## orthorhombic CoSe2 [Pnnm]
r2SCAN+rVV10 results
volume: 17.2 Å³/atom
experimental value: CoSe2 (Pa-3): volume = 16.76 Å³/atom (diffraction)

## rhombohedral Sm6WO12 [R-3]
r²SCAN results
volume: 14.5 Å³/atom

## monoclinic thallium gallium ditelluride [C2/c]
r2SCAN+rVV10 results
volume: 33.1 Å³/atom
experimental value: TlGaTe2 (I4/mcm): volume = 30.48 Å³/atom (diffraction)

## tetragonal Ta10Mo7S2 [I4/mmm]
r2SCAN+rVV10 results
volume: 16.6 Å³/atom

## cubic In8SbP7 [F-43m]
r2SCAN+rVV10 results
volume: 26.5 Å³/atom

## orthorhombic GeOsSe [Pmn2_1]
r2SCAN+rVV10 results
volume: 17.3 Å³/atom

## triclinic Zn2Ga2S5 [P1]
r²SCAN results
volume: 20.9 Å³/atom

## tetragonal Rb7Al6Si6 [I4/mmm]
r2SCAN+rVV10 results
volume: 30.6 Å³/atom